DFT results

DFT (PBEsol) run on stannite Cu2HgGeS4 [#121], +1% [100] uniaxial strain finished: mean atomic volume = 19.5 Å³/atom; vs lab value: unstrained Cu2HgGeS4 (I-42m): volume 19.84 Å³/atom (diffraction)
DFT (r2SCAN) run on Ca2NiPdO6 [#146] finished: mean atomic volume = 11.9 Å³/atom
DFT (r2SCAN) run on ordered IrGe0.4Si0.6 [#10], pressurized to 4.5 GPa finished: mean atomic volume = 13.7 Å³/atom
PET-OMat-S (machine-learned potential) run on W2FePt9 [#123] finished: mean atomic volume = 15.4 Å³/atom
DFT (r2SCAN) run on Ni7Sn [P-6m2], -2.4% biaxial strain in the (0001) plane finished: mean atomic volume = 11.3 Å³/atom
N12 run on NaAuSe [#67] finished: mean atomic volume = 26.4 Å³/atom
PET-OMat-S (machine-learned potential) run on GaCoF6 [#148], pressurized to 10 GPa finished: mean atomic volume = 10.0 Å³/atom
DFT (r2SCAN) run on Ba2MgSeO6 [#225], (001) biaxial strain, ε = -2.4% finished: mean atomic volume = 12.3 Å³/atom